Computed values

PbSb (space group P-6m2) | LAK | V/N 32.1 Å3/atom
cubic Laves phase Au₂Pb, -1.6% (001) biaxial strain | PBEsol (remark: doubtful: the k-mesh, or the interpolation on it, may be too coarse) | V/N 20.7 Å3/atom; vs measured: unstrained Au2Pb (Fd-3m): volume 20.75 Å³/atom (diffraction)